Computed values

Formula  Symmetry  System  Theory  Remark  Calculated bandgap energy [eV]  measured
AlAsO4  I-4  -2% uniaxial strain along [001]  HSE06@PBE  -  6.4  -
ordered MgS0.5Te0.5  No. 156  (11-20) biaxial strain, ε = +2.4%  PBEsol0  -  2.6  -
α-ditantalum carbide  -  15 GPa  DFT-PBEsol  -  0.0  Ta2C (P-3m1) at ambient pressure: band gap 0 eV (a metal, no gap)
gamma-gallium monoselenide  No. 160  (0001) in-plane biaxial strain of +2%, no out-of-plane cell relaxation  r²SCAN+D4  -  0.8  unstrained GaSe (R3m): band gap 2.0 eV
NaBiS2 (sodium bismuth disulfide)  No. 166  (0001) biaxial strain, ε = -1%  HSE06@PBE  -  2.1  NaBiS2 (alloy, Fm-3m): band gap 1.4 eV (nanostructure, optical absorption)
Co2LiO4  No. 74  -  DFT-PBEsol  not the ground state  0.0  -
InSe (indium(II) selenide)  -  atomically thin sheet  DFT-PBE  -  1.4  -
PtYZn  No. 107  shear strain of +2.25% between the [001] and [100] directions  DFT-PBE  -  0.0  -
ordered Na0.5Li0.5Sn2As2  No. 10  (001) biaxial strain, ε = +1.6%  DFT-PBE  -  0.0  -
Cd2HgSeTe2  No. 156  -  mBJ  -  0.8  -
MgCd3Hg3Te7  R3m  +2% biaxial strain in the (0001) plane  DFT-PBEsol  -  0.0  -
CaMg14Zr  P-6m2  -  DFT (LDA)  -  0.0  -